Simulation summary

Crystal & Symmetry & System & lab value & Functional & Remark & Calculated band gap [eV] \\
\hline
elpasolite Cs2LiLaCl6 & Fm-3m & at 3 GPa & - & HSE06@PBE & doubtful: the result may have an error that comes from the set-up or the analysis & 8.45 \\
trigonal WSSe & P$\bar{3}$m1 & P$\bar{3}$m1 chemical order, 14% hetero-pairs & WSSe (P3m1): optical gap 1.89 eV (film, 1 layer, 4 K, reflectance contrast and photoluminescence) & GFN1-xTB (tight binding) & - & 0.47 \\
orthorhombic HfTi$_3$O$_8$ (hafnium titanium oxide) & C222 & +4.5% (010) biaxial strain, out-of-plane dimension fixed & - & GFN1-xTB (tight binding) & - & 1.61 \\
rock-salt MgSe & Fm-3m & - & MgSe (zinc blende, F-43m): band gap 4.05 eV (300 K) & DFT-PBEsol & - & 1.78 \\
tetragonal Cd$_2$TeSe & P$\bar{4}$m2 & -1.2% biaxial strain parallel to (110) & - & HSE06@PBE & - & 1.13 \\
ThPdSn & F-43m & on the lattice of ThNiSn & - & DFT-HSE06 & - & 0.63 \\
Ca5Ga2As6 & Pbam & - & - & HSE06@PBE & - & 0.73 \\
spinel Y2CdS4 & Fd-3m & - & - & DFT-HSE06 & - & 2.13 \\
1T-SnSe2 & P-3m1 & - & band gap 1.2 eV (300 K, optical absorption) & HSE06+D3(BJ) & - & 0.97 \\
orthorhombic Ba$_2$GeO$_4$ & Pnma & at the lattice parameters of Ba$_2$SiO$_4$ & - & vdW-DF-cx & - & 4.58 \\
w-BN & - & - & BN (phase not stated): band gap 6.4 eV (300 K, indirect) & GW (G0W0 from PBE) & - & 6.90 \\
GeSi2 & Imma & - & - & GW (G0W0 from PBEsol) & - & 0.92 \\